With AM05, we obtain for Ni4SiGe3 [Pm] (+2% uniaxial strain along [001]) a density of states within about 0.2 eV of the Fermi level of 0.317 states/eV per atom.

Calculations on cubic TiOs [Pm-3m, #221] (fixed HfOs cell) with rSCAN yield a density of states within about 0.2 eV of the Fermi level of 0.160 states/eV per atom and a mean Fermi velocity of 6.112 10⁵ m/s.

Calculations on Na2HCl [R-3m] (+3% biaxial strain in the (0001) plane, other dimensions held) with DFT (PBEsol) yield a lowest optical phonon at the zone centre (negative if imaginary) of 117.3 cm⁻¹, a mean electronic relative permittivity of 2.829, a long-wavelength refractive index (mean over directions) of 1.682 and a birefringence (extraordinary less ordinary index) of -0.039.

Calculations on trigonal ordered In0.5Ga0.5N [P3m1, #156] with revTPSS (remark: doubtful: the gap is so narrow that the bands may be crossed or inverted) yield a calculated band gap of 0.11 eV. In the lab, In0.5Ga0.5N (alloy, wurtzite, P63mc) shows a band gap of 1.75 eV (film, 295 K, optical absorption).

With DFT (PBEsol), we obtain for MgO [Fm-3m] a volume of 9.4 Å³ per atom. In the lab, it shows a volume of 9.34 Å³/atom (diffraction).

Calculations on tetragonal ordered Cs0.5Li0.5PbCl3 [P4/mmm, #123] (at 1.5 gigapascals) with DFT (PBE) yield a hole mass (harmonic mean over directions) of 0.239 m_e.

With DFT-LDA, we obtain for bridgmanite (MgSiO3) [Pnma] a hole mass (harmonic mean over directions) of 1.413 m_e.

With DFT (PBEsol), we obtain for BaSrTi2O6 [R3m] (-0.75% biaxial strain in the (0001) plane) a lattice constant a of 5.543 Å, a lattice constant c of 13.76 Å, a density of 5.670 g/cm³, a mean distance to the nearest neighbour of 2.066 Å, a shortest distance from Ba to its first shell of neighbours of 2.752 Å and a longest distance from Ba to its first shell of neighbours of 2.841 Å.

With DFT (PBE), we obtain for rhombohedral VNbC2 [R-3m, #166] a calculated band gap of 0.00 eV.

With DFT (r2SCAN), we obtain for monoclinic Ca2MnGeO5 [Cm, #8] a largest spin moment on one atom of 4.530 μB.

With DFT-LDA, we obtain for cubic perovskite CsPbF3 (biaxial ε_∥ = +2%, (001) plane) a volume of 21.6 Å³ per atom. In the lab, unstrained CsPbF3 (Pm-3m) shows a volume of 22.12 Å³/atom (diffraction).

Calculations on trigonal Mo2Ru2CP3 [P3m1, #156] with PET-MAD-S 1.6 (machine-learned potential) yield a shear modulus (Hill average) of 110.9 GPa, a Young's modulus (Hill average) of 286.0 GPa, an elastic constant C11 of 310.3 GPa, an elastic constant C12 of 153.4 GPa, an elastic constant C13 of 174.5 GPa and an elastic constant C33 of 451.1 GPa.

Calculations on Mg2SSe [P4/mmm] (+0.75% uniaxial strain along [110]) with DFT (PBEsol) yield an electron effective mass of 0.31 electron masses.

Calculations on trigonal ordered PtSe1.5Te0.5 [P3m1, #156] with r2SCAN+rVV10 yield a density of states within about 0.2 eV of the Fermi level of 0.269 states/eV per atom.

Calculations on trigonal ordered AlTe0.25Se0.25S0.5 [P3m1, #156] with PBE+D3(BJ) yield an electron effective mass of 0.61 electron masses.

Calculations on Ir2CoNiSi4 [Pm] (+5.4% shear strain between [001] and [010]) with RPBE (remark: doubtful) yield a density of states within about 0.2 eV of the Fermi level of 0.254 states/eV per atom.

With GW (G0W0 from PBEsol), we obtain for wurtzite ZnO [P63mc] (+1.2% uniaxial strain along [0001]) a calculated band gap of 1.83 eV. In experiments on unstrained ZnO (wurtzite, P63mc), the band gap is 3.2 eV.

Calculations on rhombohedral CrFeCo4Ge2 [R-3m, #166] (fixed CrFeRh4Ge2 cell) with DFT (PBE) yield a magnetic moment of 1.26 μB per atom.

With DFT (PBE), we obtain for HfZrSe4 [I-4m2] (-3% uniaxial strain along [001]) a lowest optical phonon at the zone centre (negative if imaginary) of -38.94 cm⁻¹.

Calculations on 2H-Si0.5Ge0.5 (+3.6% biaxial strain parallel to (0001), zero out-of-plane strain) with Tersoff (force field) yield an energy relative to the unstrained cell of 34.65 meV/atom and a mean in-plane stress, positive in tension of 6.699 GPa.

With DFT (PBEsol), we obtain for rhombohedral HfVO4 [R-3m, #166] a density of states within about 0.2 eV of the Fermi level of 0.493 states/eV per atom, a spin polarisation near the Fermi level of 100 % and a largest spin moment on one atom of 1.058 μB.

With MACE-MPA-0 (machine-learned potential), we obtain for LaGe2TaO6 [C2/m] (remark: without LO-TO splitting) a highest zone-center phonon of 756 cm⁻¹.

Calculations on InN [Fm-3m] (on the lattice of PrN) with DFT (PBE) (remark: doubtful) yield a density of states within about 0.2 eV of the Fermi level of 0.210 states/eV per atom.

Calculations on orthorhombic Ni2InBi [Pmn21, #31] (under uniaxial strain of +2.4% in the [010] direction) with PET-OMat-S (machine-learned potential) yield a volume of 17.9 Å³ per atom.